First-principles data

When GaAlAsSb (No. 160) (ε_biax = +1% in the (0001) plane) is calculated with DFT (PBE), the lattice parameter a is 4.289 Å, the length of lattice vector c is 20.67 Å, the density ρ is 4.439 g/cc, the average distance from each atom to its closest neighbor is 2.553 Å, the distance from gallium to the closest atom in its first coordination shell is 2.591 Å and the maximum distance from Ga to its first-shell neighbors is 2.689 Å.

We ran MACE-MPA-0 (machine-learned potential) on NbMn2 Laves phase (-0.5% strain applied along the [11-20] axis) and found that its average volume per atom is 13 Å3/atom.

In experiments on RbMnF3 (Pm-3m), a = 4.25 Å and the density is 4.356 g/cm³ (single crystal). We ran r2SCAN meta-GGA on perovskite rubidium trifluoromanganate (No. 221) and found that its lattice parameter a is 4.225 Å, its density ρ is 4.345 g/cc, its average distance from each atom to its closest neighbor is 2.288 Å, its distance from rubidium to the closest atom in its first coordination shell is 2.988 Å and its maximum distance from Rb to its first-shell neighbors is 2.988 Å.

We ran PET-MAD-S 1.6 (machine-learned potential) on the hafnium zirconium titanium nitride HfZr2TiN4 (No. 25) and found that its formation enthalpy is -1.9 eV/atom.

When HfZrN2 (P3m1) (at 12 GPa) is calculated with MACE-MPA-0 (machine-learned potential), the average volume per atom is 11 Å3/atom.

When Zr2PtZn intermetallic (No. 99) is calculated with MACE-MPA-0 (machine-learned potential), the bulk modulus B0 is 126 GPa.

We ran PET-MAD-S 1.6 (machine-learned potential) on MoRu2Al intermetallic (No. 225) and found that its G_VRH is 86.28 GPa, its Young's modulus (Voigt–Reuss–Hill average) is 228.9 GPa, its C11 is 324.1 GPa, its C12 is 167.8 GPa, its C44 is 92.13 GPa and its Poisson's ratio (Hill) is 0.327.

We ran DFT (PBEsol) on RhAl3 intermetallic (No. 123) and found that its calculated electronic band gap is 0.0 eV.

When the vanadium niobium carbide VNbC2 (No. 227) is calculated with r2SCAN meta-GGA, the formation enthalpy is -0.6 eV/atom.

When Cr2S3 (R-3) is calculated with DFT-LDA, the net magnetic moment μ is 0.0 μB/atom.

When the lanthanum iron titanium sulfide La2FeTiS6 (No. 225) is calculated with DFT (PBEsol), the formation enthalpy is -1.4 eV/atom.

We ran DFT (PBE) on a freestanding sheet of PtSSe (remark: doubtful) and found that its ionization energy is 6.3 eV.

We ran DFT (PBEsol) on InGaN2 (P-4m2) (-0.5% biaxial strain in the (001) plane) and found that its strain energy is 0.390 meV/atom and its average in-plane normal stress (+ tensile, − compressive) is -0.954 GPa.

When Cd2SSe (No. 156) (+1.5% strain applied along the [11-20] axis) is calculated with PET-MAD-S 1.6 (machine-learned potential), the strain energy is 0.830 meV/atom and the stress along the uniaxial loading direction (positive for tension) is 0.685 GPa.

Experimentally, WSSe (R3m) has an optical gap of 1.84 eV (film, 1 layer, photoluminescence band centre). We ran DFT (PBE) on WSSe (R3m) (+1.5% biaxial strain in the (0001) plane, other dimensions held) and found that its calculated electronic band gap is 0.8 eV.

When LaCo3B4O12 (No. 155) (ε_biax = +3% in the (0001) plane) is calculated with LAK, the electron effective mass is 2.11 mₑ.

When BiAsSeTe2 (No. 160) is calculated with r²SCAN+D3(BJ), the formation enthalpy is -0.2 eV/atom.

When the magnesium zinc oxide Mg3ZnO4 (No. 221) (-1.2% strain applied along the [111] axis) is calculated with LDA+U, the strain energy is 1.468 meV/atom and the stress along the uniaxial loading direction (positive for tension) is -3.840 GPa.

In the lab, BN (hexagonal (layered), P63/mmc) shows a smallest direct gap of 6.42 eV (film, 300 K, photocurrent excitation spectroscopy). When wurtzite boron nitride (+1% strain applied along the [11-20] axis) is calculated with GLLB-SC, the calculated Eg^dir is 10.73 eV.

We ran DFT (PBE) on YLuSi2O7 (No. 5) (ε_biax = +1.6% in the (001) plane) (remark: doubtful) and found that its hole effective mass (harmonic mean over directions) is 2.362 mₑ.

When the lead cadmium tin telluride Pb3CdSn2Te6 (No. 38) (ε_biax = -3% in the (100) plane) is calculated with DFT (PBE), the lattice parameter a is 6.482 Å, the b-axis lattice constant is 6.263 Å, the length of lattice vector c is 18.69 Å, the density ρ is 7.604 g/cc, the average distance from each atom to its closest neighbor is 3.064 Å and the distance from tellurium to the closest atom in its first coordination shell is 2.975 Å.

Experiment gives BiSBr (Pnma) a volume of 26.00 Å³/atom (diffraction). We ran SevenNet-l3i5+D3(BJ) (machine-learned potential) on demicheleite-(Br) (BiSBr) (Pnma) and found that its average volume per atom is 27 Å3/atom.

When BeGeP2 (No. 122) (-3% strain applied along the [001] axis) is calculated with DFT (PBEsol), the average volume per atom is 17 Å3/atom.

When Ti (P63/mmc) at ambient pressure is measured, the plasma energy is 2.52 eV (Drude fit by eye to infrared optical constants). We ran DFT (PBEsol) on alpha-Ti (P63/mmc) (at 12 GPa) and found that its density of states N(E) averaged over approximately EF ± 0.2 eV is 0.991 states/eV per atom, its mean carrier speed at the Fermi energy is 2.893 10⁵ m/s, its Drude plasma energy ħω_p averaged over directions is 4.264 eV, its ωp (basal plane) is 4.185 eV, its Drude plasma energy ħω_p along the c axis is 4.418 eV and its orientation-averaged ρλ product is 10.54 10⁻¹⁶ Ω m².